Calculated properties

PBEsol+D3 run on InAl2N3 in P3m1 finished: calculated E_g = 0.72 eV
HSE06@PBE run on cubic BaSnO3 in Pm-3m, started as Pm-3m finished: calculated E_g = 2.51 eV [experimental value: band gap 3.1 eV (perovskite)]
PBE run on cubic AlLaO3, -1% biaxial strain parallel to (001) finished: calculated E_g = 3.32 eV [experimental value: unstrained AlLaO3 (perovskite, R-3c): band gap 5.6 eV]
PBEsol run on tetragonal TlYTe2 in I4/mcm, #140 finished: calculated E_g = 0.47 eV
HSEsol run on AgBiF4 in Cmmm finished: calculated E_g = 3.19 eV
HSE06@PBE run on hexagonal YBe2N2Cl in P-6m2, #187 finished: calculated E_g = 2.36 eV
GW (G0W0 from PBEsol) run on orthorhombic BC2N in P2221, #17, -2.4% biaxial strain parallel to (010) finished: calculated E_g = 3.53 eV [experimental value: unstrained BC2N (phase not stated): band gap 2.0 eV]
HSE06@PBE run on cubic Al3YN4 in P-43m, #215, under 4 GPa finished: calculated E_g = 3.78 eV
HSE06@PBE run on tetragonal SnSrO3 in I4/mcm, #140, +3% biaxial strain parallel to (100) finished: calculated E_g = 2.90 eV [experimental value: unstrained SnSrO3 (perovskite, Pnma): optical gap 4.06 eV]
GLLB-SC run on MgGeO3 in C2/m finished: calculated E_g = 5.30 eV [experimental value: MgGeO3 (Pbca): optical gap 5.68 eV (polycrystal, 295 K, diffuse reflectance)]
PBEsol run on trigonal PbSi2C2Sn in P3m1, #156, at the lattice parameters of TiSi2C2Sn finished: calculated E_g = 0.00 eV
PBEsol run on tetragonal Al4Ni3Co in P4/mmm, #123, -0.75% biaxial strain parallel to (001) finished: calculated E_g = 0.00 eV
HSE06 run on chalcopyrite GaCuSe2 in I-42d, #122 finished: calculated E_g = 1.36 eV [experimental value: band gap 1.7 eV (experimental value quoted from Samanta)]
PBEsol run on HfZrSiGe in Pm, +2% biaxial strain in the (001) plane finished: calculated E_g = 0.00 eV
HSE06@PBE run on trigonal Ga3InSe3S in P3m1, #156, under 2 GPa finished: calculated E_g = 1.43 eV
PBE+D4 run on α-Si3N4, +3% biaxial strain parallel to (0001) finished: calculated E_g = 4.06 eV [experimental value: unstrained Si3N4 (P31c): optical gap 5.6 eV (powder, diffuse reflectance edge)]